First-principles data

Q: What does DFT-LDA give for a (010) slab of Ga2O3 (gallia) [Pbcn] (7.5-Å-thick slab) (remark: doubtful: it includes the strain energy of another functional's geometry)?
A: The surface energy per unit area is 1.85 J/m2.

Q: What does r²SCAN+rVV10 give for Nb replacing vanadium (Nb_V) (next to 8 Ni and 4 V) in intermetallic V3Ni5 [Pbam] (sublattice concentration 1/12)?
A: The average DOS within approximately ±0.4 eV of the Fermi level is 0.965 states/eV per atom.

Q: What does HSE06 hybrid DFT give for a neutral vacant Mg site (VMg) (12-fold site) in magnesium palladium arsenide (MgPd4As2) [P1] (pure-element reservoirs, 28-atom supercell) (remark: doubtful: it includes the strain energy of another functional's geometry)?
A: The E_f is 1.87 eV.

Task: estimate the r2SCAN meta-GGA result for copper indium tin selenide (CuInSnSe4) [I-4].
Answer: average volume per atom 26.7 Å³ per atom

Task: estimate the r2SCAN meta-GGA result for molybdenum cobalt phosphide (MoCoP) [Pnma].
Answer: unit cell dimension a 5.775 Å, length of lattice vector b 3.716 Å, unit-cell parameter c 6.671 Å, ρ 8.624 g cm⁻³, average nearest-neighbour interatomic distance 2.238 Å and separation of the closest pair of atoms 2.181 Å

Task: estimate the r2SCAN meta-GGA result for Sc2PtPdGa4 [Amm2].
Answer: unit cell dimension a 6.485 Å, length of lattice vector b 4.239 Å, unit-cell parameter c 9.783 Å, ρ 8.278 g cm⁻³, average nearest-neighbour interatomic distance 2.615 Å and separation of the closest pair of atoms 2.547 Å

Q: What does GGA-PBEsol give for Cs2SrGe2Se4 [C2/m]?
A: The formation energy from the elements is -1.01 eV/atom.

Q: What does HSE06 hybrid DFT give for hafnium chromium silicide (Hf2CrSi2) [P4/mbm]?
A: The average DOS within approximately ±0.2 eV of the Fermi level is 0.327 states/eV per atom.

Q: What does r²SCAN+D3(BJ)-ATM give for Li2AcBS4 [I-42m]?
A: The average electron effective mass is 0.44 m0.

Task: estimate the HSE06 hybrid DFT result for As replacing S (AsS) (site 3 of 3) in Y3CuGeS7 [P6_3] (sublattice concentration 1/14).
Answer: unit cell dimension a 9.836 Å, unit-cell parameter c 5.846 Å, average distance from the dopant site to its nearest neighbor 2.331 Å and volume change per atom 1.234 %

Q: What does HSE06 hybrid DFT give for SrZnO2 (strontium zincate) [P3_121]?
A: The calculated band gap E_g is 3.86 eV.
In experiments on SrZnO2 (Pnma), the band gap is 3.95 eV (nanostructure, optical absorption edge).

Q: What does r2SCAN meta-GGA give for YPt2Si [Pnma]?
A: The average DOS within approximately ±0.4 eV of the Fermi level is 0.351 states/eV per atom.